Within r2SCAN+U, Cs2Li2O4Pu (space group #12) is found to have a magnetic moment per atom of 0.0 μ_B/atom.

AgNa3Np3S8 (space group #166) was studied in r2SCAN meta-GGA, where its magnetic moment per atom equals 0.0 μ_B/atom.

L21 Co2FeGe was studied in r2SCAN meta-GGA, where its magnetic moment per atom equals 1.5 μ_B/atom. In experiments on it, the saturation moment per atom is 1.42 μB (polycrystal, saturation magnetisation at 5 K).

Within r2SCAN meta-GGA, CaLa2Ni8Pt (space group #166) is found to have a magnetic moment per atom of 0.2 μ_B/atom.

CuO6PdY2 (space group #14) was studied in r2SCAN meta-GGA, where its magnetic moment per atom equals 0.1 μ_B/atom.

TaMnCoIr (space group Pmmm) was studied in r2SCAN meta-GGA, where its magnetic moment per atom equals 1.4 μ_B/atom.

Within r2SCAN meta-GGA, Fe4Si4YZr (space group #123) is found to have a magnetic moment per atom of 1.0 μ_B/atom.

Within r2SCAN+rVV10, C19H12CoN4O4 (space group #9) is found to have a magnetic moment per atom of 0.1 μ_B/atom.